1. trigonal In2GaAlN4 (P3m1), ε_biax = +1.5% in the (11-20) plane: DFT-PBE volume 13.8 Å³/atom
2. HfW2MoN4 (P-3m1), -1.5% biaxial strain in the (10-10) plane: MACE-MPA-0 (machine-learned potential) volume 10.4 Å³/atom
3. orthorhombic ZrTiSi2 (Pmc21): PET-MAD-S 1.6 (machine-learned potential) volume 16.4 Å³/atom
4. tetragonal Mn3Co (P4/mmm): DFT-PBEsol (remark: doubtful) volume 11.1 Å³/atom
5. Ca2PdVO5 (P-1): PBE+U volume 12.2 Å³/atom
6. trigonal Cu2SSe (P3m1), ε_biax = -1% in the (100) plane: SevenNet-l3i5 (machine-learned potential) volume 18.2 Å³/atom
7. trigonal PbMgSeTe (P3m1): PET-MAD-S 1.6 (machine-learned potential) volume 36.6 Å³/atom
8. beta-Ti: BLYP volume 17.7 Å³/atom [experiment: volume = 17.68 Å³/atom (298 K, diffraction)]
9. tetragonal MnPt5Ni6 (P4/mmm): MACE-MPA-0 (machine-learned potential) volume 13.2 Å³/atom
10. tetragonal InGe (I-4m2): PET-OMat-S (machine-learned potential) volume 23.5 Å³/atom
11. monoclinic Hf2ZrTiN4 (P2/m), ε_biax = -1% in the (001) plane: PET-OMat-S (machine-learned potential) volume 11.2 Å³/atom
12. orthorhombic Ba3Ti2SnO9 (Cmmm), ε_biax = -1% in the (001) plane: DFT-PBE volume 13.4 Å³/atom
13. Ti3Co3Ge2Si (P-6), +2% biaxial strain in the (0001) plane: SevenNet-0 (machine-learned potential) volume 13.7 Å³/atom
14. CsCl-type TaRu: DFT-PBEsol volume 15.5 Å³/atom [experiment: volume = 16.19 Å³/atom (diffraction)]
15. monoclinic As3Sb (Pm), under 0.5 GPa: DFT-r2SCAN volume 24.7 Å³/atom
16. Zn2NBr (Pnma), -1.2% biaxial strain in the (100) plane: DFT-PBE volume 18.5 Å³/atom